Simulation summary

- ferruccite (NaBF4) (Cmcm): PBE+D3(BJ) mean electron effective mass 0.63 electron masses
- CsTlFBr (P4mm): DFT-LDA mean electron effective mass 0.46 electron masses
- rhombohedral Ge5SiN8 (R-3m), -1.2% [1-100] uniaxial strain: DFT-LDA energy relative to the unstrained cell 2.080 meV/atom, uniaxial stress, positive in tension -5.989 GPa
- tetragonal AlBiTi2O6 (P4/mmm): DFT (PBE) (remark: doubtful) density of states within about 0.2 eV of the Fermi level 0.071 states/eV per atom
- rhombohedral GaInLa2O6 (R3): DFT (PBEsol) mean electron effective mass 0.44 electron masses
- tetragonal TaSbS8 (P422): PET-OMat-S (machine-learned potential) shear modulus (Hill average) 29.72 GPa, Young's modulus (Hill average) 73.36 GPa, elastic constant C11 108.2 GPa, elastic constant C12 34.33 GPa, elastic constant C13 8.52 GPa, elastic constant C33 98.76 GPa
- hexagonal CuRu2Co (P-6m2): r2SCAN meta-GGA net magnetic moment 0.38 μB per atom
- orthorhombic CdCaPCl (Pmm2): r2SCAN meta-GGA (remark: doubtful: the gap is so narrow that the bands may be crossed or inverted) calculated smallest direct gap 0.359 eV
- orthorhombic Ti2SrBaO6 (Pmm2), at 9 gigapascals: DFT-LDA volume 11.4 Å³ per atom
- GaN (Fm-3m), on the lattice of AlN: r2SCAN meta-GGA Poisson's ratio (Hill average) 0.257, longitudinal speed of sound in a polycrystal 9.579 km/s, transverse speed of sound in a polycrystal 5.476 km/s, elastic Debye temperature 898.2 K [observed: unstrained GaN (P63mc): Poisson's ratio = 0.255 (isotropic average of measured elastic constants), longitudinal speed of sound = 7.799 km/s (single crystal, average of measured single-crystal elastic constants), transverse speed of sound = 4.444 km/s (single crystal, average of measured single-crystal elastic constants); unstrained GaN (wurtzite, P63mc): Debye temperature = 600 K]
- tetragonal Hf2PbSrO6 (P4/mmm), fixed SrPbTi2O6 cell: r2SCAN meta-GGA calculated smallest direct gap 4.258 eV
- KCdSb (P63mc): r²SCAN+rVV10 calculated smallest direct gap 0.319 eV
- monoclinic Pt4SiGe3 (Pm): r2SCAN meta-GGA (remark: doubtful: it includes the strain energy of another functional's geometry) formation energy -0.53 eV per atom
- rhombohedral Pb5S4Se (R-3m): DFT (PBE) calculated smallest direct gap 0.478 eV
- Au2In3Sn (R3m): DFT (PBEsol) lattice constant a 4.639 Å, lattice constant c 22.85 Å, density 10.03 g/cm³, mean distance to the nearest neighbour 2.832 Å
- fluorite-type MgF2 (Fm-3m), at 8 gigapascals: DFT (PBEsol) lattice constant a 4.825 Å, density 3.683 g/cm³, mean distance to the nearest neighbour 2.089 Å, shortest distance from Mg to its first shell of neighbours 2.089 Å, longest distance from Mg to its first shell of neighbours 2.089 Å, change in volume -5.873 % [observed: MgF2 (tetragonal, P42/mnm) at ambient pressure: density = 3.13 g/cm³]